{"compound": "HfTa4W5", "space_group": "P4/mmm", "method": "r²SCAN", "formation energy per atom [eV per atom]": 0.0}
{"compound": "Hf₂NbS₅Te", "space_group": "No. 8", "method": "rev-vdW-DF2", "formation energy per atom [eV per atom]": -1.4}
{"compound": "Ti₂Nb₂C₃", "space_group": "No. 166", "method": "OFR2", "formation energy per atom [eV per atom]": -0.8}
{"compound": "CsCuSe", "space_group": "No. 194", "method": "LDA", "formation energy per atom [eV per atom]": -0.7}
{"compound": "HfMnRhFe", "space_group": "P-42m", "method": "r²SCAN", "remark": "doubtful: it includes the strain energy of another functional's geometry", "formation energy per atom [eV per atom]": -0.3}
{"compound": "Mn₃Cu₂Ag₃", "space_group": "No. 71", "method": "PET-OMat-S (machine-learned potential)", "formation energy per atom [eV per atom]": 0.2}
{"compound": "LiCdBr₃", "space_group": "No. 12", "method": "optB88-vdW", "formation energy per atom [eV per atom]": -1.4}
{"compound": "Sc8MnCu2", "space_group": "C2/m", "method": "BEEF-vdW", "remark": "doubtful: it includes the strain energy of another functional's geometry", "formation energy per atom [eV per atom]": -0.1}
{"compound": "TeSe", "space_group": "No. 216", "method": "PET-OMAD-S (machine-learned potential)", "formation energy per atom [eV per atom]": 0.5}
{"compound": "RhCu₇", "space_group": "No. 225", "method": "GGA-PBEsol", "formation energy per atom [eV per atom]": 0.0}
{"compound": "CuInSbTe₄", "space_group": "No. 74", "method": "HSE06", "formation energy per atom [eV per atom]": -0.2}
{"compound": "Fe₆AlSnC₂", "space_group": "No. 225", "method": "HSE06", "remark": "doubtful: it includes the strain energy of another functional's geometry", "formation energy per atom [eV per atom]": 0.2}
{"compound": "V3GaC", "space_group": "Pm-3m", "method": "MS-B86bl", "remark": "doubtful", "formation energy per atom [eV per atom]": -0.3}
{"compound": "ordered Mg₀.₅Zn₀.₅ZrPt₂", "space_group": "No. 166", "method": "GGA-PBEsol", "formation energy per atom [eV per atom]": -0.9}
{"compound": "HfMo₂", "space_group": "No. 227", "method": "MACE-MPA-0 (machine-learned potential)", "formation energy per atom [eV per atom]": -0.2, "measured": "formation enthalpy -19.2 kJ/mol (powder, high-temperature direct synthesis calorimetry)"}
{"compound": "TiPdNiAl", "space_group": "No. 187", "method": "TM", "formation energy per atom [eV per atom]": -0.5}
{"compound": "Ca₂MgTe₃", "space_group": "No. 71", "method": "HSE06", "remark": "doubtful: it includes the strain energy of another functional's geometry", "formation energy per atom [eV per atom]": -1.5}
{"compound": "Cs₂CaCd₂S₄", "space_group": "No. 12", "method": "PET-OMAD-S (machine-learned potential)", "formation energy per atom [eV per atom]": -1.2}
{"compound": "Zn2PN3", "space_group": "Cmce", "method": "LDA", "remark": "doubtful: it includes the strain energy of another functional's geometry", "formation energy per atom [eV per atom]": -0.2}
{"compound": "NaSrCoH₆", "space_group": "No. 216", "method": "vdW-DF-C09", "formation energy per atom [eV per atom]": -0.6}
{"compound": "Ba2Pd2SeS3", "space_group": "P-1", "method": "r²SCAN", "formation energy per atom [eV per atom]": -1.4}
{"compound": "In4Al3Sb2As5", "space_group": "R3m", "method": "HSE06", "remark": "doubtful: it includes the strain energy of another functional's geometry", "formation energy per atom [eV per atom]": -0.4}
{"compound": "Rh₂Al₂Si", "space_group": "No. 164", "method": "LDA", "remark": "doubtful: it includes the strain energy of another functional's geometry", "formation energy per atom [eV per atom]": -0.8}
{"compound": "Tl₂CaPbBr₆", "space_group": "No. 225", "method": "GGA-PBEsol", "formation energy per atom [eV per atom]": -1.2}
{"compound": "InGeSb", "space_group": "No. 186", "method": "GGA-PBEsol", "formation energy per atom [eV per atom]": 0.1}
{"compound": "Ti3Mo13", "space_group": "Amm2", "method": "MACE-MPA-0 (machine-learned potential)", "formation energy per atom [eV per atom]": -0.1}
{"compound": "FeGeAl", "space_group": "I4mm", "method": "WC", "remark": "doubtful: it includes the strain energy of another functional's geometry", "formation energy per atom [eV per atom]": -0.2}
{"compound": "FeAu4Cu3", "space_group": "Pmmm", "method": "GGA-PBEsol", "formation energy per atom [eV per atom]": 0.0}
{"compound": "Hf3WCo2Ge3", "space_group": "Amm2", "method": "SevenNet-0 (machine-learned potential)", "remark": "doubtful: it relaxed to a cell whose proportions differ from the given one's by over 8%", "formation energy per atom [eV per atom]": -0.6}
{"compound": "MgAgZn₂Se₄", "space_group": "No. 40", "method": "optPBE-vdW", "remark": "doubtful: it includes the strain energy of another functional's geometry", "formation energy per atom [eV per atom]": -0.6}
{"compound": "Au₂Ag₂Ga", "space_group": "No. 15", "method": "GGA-PBEsol", "formation energy per atom [eV per atom]": -0.1}
{"compound": "ordered Ga₀.₂Al₀.₈P₀.₂As₀.₈", "space_group": "No. 44", "method": "r2SCAN+D3(BJ)", "remark": "doubtful: it includes the strain energy of another functional's geometry", "formation energy per atom [eV per atom]": -0.6}